DFT results

aluminum antimonide (AlSb), under biaxial strain of +1.5% in the (110) plane
functional: r2SCAN
calculated smallest direct gap: 1.715 eV
lab value: unstrained AlSb (zincblende, F-43m): smallest direct gap = 2.3 eV (295 K, critical point E0, electroreflectance)

BiYRa$_{2}$O$_{6}$ [C2/m, no. 12]
functional: HSE06
calculated smallest direct gap: 3.646 eV

BeCN2 [I-4m2], at 10 GPa
functional: PBE0-1/3
calculated smallest direct gap: 6.724 eV

orthorhombic silicon disulfide
functional: rev-vdW-DF2
remark: doubtful: it relaxed to a cell whose proportions differ from the given one's by over 8%
calculated smallest direct gap: 2.884 eV

Sr2Sb2O2S3 [C2/m], +2.4% biaxial strain in the (001) plane
functional: GW (G0W0 from r2SCAN)
calculated smallest direct gap: 1.978 eV
lab value: unstrained Sr2Sb2O2S3 (P21/c): band gap = 2.44 eV (powder, diffuse reflectance)

ordered GaAs$_{0.75}$Sb$_{0.25}$ [P$\bar{4}$m2, no. 115]
functional: r2SCAN0
calculated smallest direct gap: 1.881 eV
lab value: GaAs0.75Sb0.25 (alloy, F-43m): band gap = 1.08 eV (film, 300 K, photoemission)

ZnPb$_{2}$SSe$_{2}$ [Imm2, no. 44]
functional: r2SCAN
remark: doubtful: the gap is so narrow that the bands may be crossed or inverted
calculated smallest direct gap: 1.266 eV

HfTiRuPtSb2 [Cc, monoclinic]
functional: PBEsol
calculated smallest direct gap: 0.936 eV

CuSrSeF [P4/nmm, no. 129]
functional: HISS
calculated smallest direct gap: 2.954 eV
lab value: CuSrSeF (P4/nmm): optical gap = 2.8 eV (at an unstated temperature, by optical transmission, on a film)

In$_{3}$Hg$_{3}$As$_{2}$PSe$_{3}$ [Cm, no. 8], under biaxial strain of +3% in the (010) plane
functional: HISS+SOC
calculated smallest direct gap: 0.346 eV
energy relative to the unstrained cell: 22.02 meV/atom
mean in-plane stress, positive in tension: 3.871 GPa

GaAl$_{4}$P$_{3}$Se$_{3}$ [Pmm2, no. 25]
functional: RS-DDH
calculated smallest direct gap: 2.076 eV

Zn$_{3}$BeTe$_{4}$ [R3m, no. 160], applied [1$\bar{1}$00]–[0001] shear of +4.5%
functional: LDA
calculated smallest direct gap: 1.300 eV

Tl2SrSnTe4 [I-42m]
functional: HSE06
calculated smallest direct gap: 1.224 eV

Zn$_{2}$Be$_{2}$Se$_{3}$S [Cm, no. 8]
functional: HSE06
calculated smallest direct gap: 3.576 eV

AlN [F-43m], -3% uniaxial strain along [110]
functional: AM05
calculated smallest direct gap: 4.115 eV
lab value: AlN (F-43m): smallest direct gap = 5.93 eV (film, spectroscopic ellipsometry)

Cs2O8IBr [I-4m2]
functional: HSE06
calculated smallest direct gap: 4.640 eV

Ge$_{2}$S$_{3}$ [R$\bar{3}$, no. 148]
functional: rVV10
calculated smallest direct gap: 0.438 eV

Ba$_{2}$SbBr [R$\bar{3}$m, no. 166]
functional: r2SCAN
calculated smallest direct gap: 1.300 eV

ordered AlP$_{0.5}$Sb$_{0.5}$ [P3m1, no. 156], uniaxial ε_[11$\bar{2}$0] = +3%, ε$_{⊥}$ = 0
functional: LDA
remark: doubtful: the gap is so narrow that the bands may be crossed or inverted
calculated smallest direct gap: 0.053 eV

Cs2LiInCl6 [Fm-3m]
functional: HSE06
calculated smallest direct gap: 4.339 eV

BiAu$_{2}$LiCl$_{6}$ [R$\bar{3}$, no. 148]
functional: HSE06
calculated smallest direct gap: 3.582 eV

Au$_{4}$Cs$_{6}$BrCl [I4/mmm, no. 139]
functional: r2SCAN+SOC
calculated smallest direct gap: 2.178 eV

nitrogen (N) [P6$_{3}$/mmc, no. 194], 1 GPa
functional: rev-vdW-DF2
calculated smallest direct gap: 6.538 eV
lab value: N2 (Pa-3): optical gap = 8.5 eV (film, 6 K, VUV absorption)

ScHAt$_{2}$ [P6$_{3}$/mmc, no. 194], fixed YHAt$_{2}$ cell
functional: LDA
calculated smallest direct gap: 1.679 eV